{"compound": "HI3", "space_group": "P21/m", "system": "at 3 GPa", "method": "r2SCAN+D3(BJ)", "average volume per atom [Å³/atom]": 30.2}
{"compound": "HfTiPtS6", "space_group": "P3m1", "method": "rev-vdW-DF2", "average volume per atom [Å³/atom]": 19.9}
{"compound": "W4Mo3", "space_group": "I4/mmm", "system": "+1% uniaxial strain along [110]", "method": "r2SCAN meta-GGA", "average volume per atom [Å³/atom]": 15.9}
{"compound": "orthorhombic LuSc3In2F14", "space_group": "Imm2", "method": "PET-MAD-S 1.6 (machine-learned potential)", "average volume per atom [Å³/atom]": 14.7}
{"compound": "trigonal Hf4SnS4Se6", "space_group": "P3m1", "system": "uniaxial [1-100] strain of +3%", "method": "r2SCAN+rVV10", "average volume per atom [Å³/atom]": 24.7}
{"compound": "monoclinic In2PbCl2Br2", "space_group": "C2/m", "method": "rVV10", "average volume per atom [Å³/atom]": 33.5}
{"compound": "monoclinic Be3ZnS3Te", "space_group": "Pm", "method": "r2SCAN meta-GGA", "average volume per atom [Å³/atom]": 17.7}
{"compound": "rhombohedral La4Zn2In", "space_group": "R-3m", "method": "r2SCAN+SOC", "average volume per atom [Å³/atom]": 29.8}
{"compound": "Co2Ag2Cu3", "space_group": "R3m", "system": "at 3 GPa", "method": "EAM (force field)", "average volume per atom [Å³/atom]": 13.2}
{"compound": "BaSrRh2O6", "space_group": "P3m1", "method": "r2SCAN-L", "average volume per atom [Å³/atom]": 14.1}
{"compound": "trigonal FeAg2Cu3Sn6", "space_group": "P3m1", "method": "r2SCAN meta-GGA", "average volume per atom [Å³/atom]": 20.2}
{"compound": "cubic In4Sn4SbAs3", "space_group": "P-43m", "method": "r2SCAN meta-GGA", "average volume per atom [Å³/atom]": 29.5}
{"compound": "tetragonal Ru2Cu3PtAl6", "space_group": "P4/mmm", "method": "r2SCAN meta-GGA", "average volume per atom [Å³/atom]": 13.3}
{"compound": "trigonal Hf6ScGaN", "space_group": "P3m1", "method": "DFT (PBEsol)", "average volume per atom [Å³/atom]": 18.9}
{"compound": "monoclinic Al3Te2Se2", "space_group": "C2/m", "method": "r2SCAN+rVV10", "average volume per atom [Å³/atom]": 23.3}
{"compound": "Ba2AlBi5", "space_group": "I4mm", "method": "DFT (PBEsol)", "average volume per atom [Å³/atom]": 32.0}
{"compound": "orthorhombic Y2ScGaN4", "space_group": "Pmm2", "method": "HSE06 hybrid DFT", "average volume per atom [Å³/atom]": 12.5}
{"compound": "BaV3O8", "space_group": "C2/m", "system": "+2% biaxial strain in the (001) plane", "method": "DFT (PBEsol)", "average volume per atom [Å³/atom]": 15.3}
{"compound": "K4NiO4", "space_group": "C2/m", "system": "spins ferromagnetic", "method": "DFT (PBEsol)", "average volume per atom [Å³/atom]": 17.2}
{"compound": "tetragonal CSe2", "space_group": "P42/mnm", "system": "P41212 starting geometry", "method": "optB88-vdW", "average volume per atom [Å³/atom]": 30.1}
{"compound": "NiAs-type AlAs", "space_group": "P63/mmc", "system": "-2% biaxial strain in the (0001) plane", "method": "r2SCAN+D3(BJ)", "average volume per atom [Å³/atom]": 17.3, "measured": "unstrained AlAs (F-43m): volume = 22.67 Å³/atom (diffraction)"}
{"compound": "orthorhombic InS", "space_group": "Pnnm", "method": "HSE06 hybrid DFT", "average volume per atom [Å³/atom]": 25.5, "measured": "volume = 23.29 Å³/atom (diffraction)"}
{"compound": "orthorhombic V2Al5Fe", "space_group": "Cmmm", "system": "pressure: 2.5 GPa", "method": "DFT (PBEsol)", "average volume per atom [Å³/atom]": 13.9}
{"compound": "triclinic C4Cl4S3", "space_group": "P-1", "method": "rVV10", "average volume per atom [Å³/atom]": 20.3, "measured": "volume = 21.18 Å³/atom (180 K, diffraction)"}